Computed values

* BaAs3 (C2/m): DFT-PBE magnetic moment per atom 0.00 Bohr magnetons per atom
* LiFe2F6 (C2, monoclinic): r2SCAN+U volume 10.8 Å³ per atom; vs experimental value: LiFe2F6 (P42nm): volume 11.34 Å³/atom (diffraction)
* SrCaPtAs (P4/nmm, tetragonal): DFT-PBE calculated density 6.77 g/cc, E_compound − E_competing phases 215 meV/atom, cohesive energy (E_coh) 3.86 eV/atom, N(E_F) 0.27 per eV per atom
* Cd2Os(CN)6 (R-3): DFT (r2SCAN) formation energy 0.20 eV/atom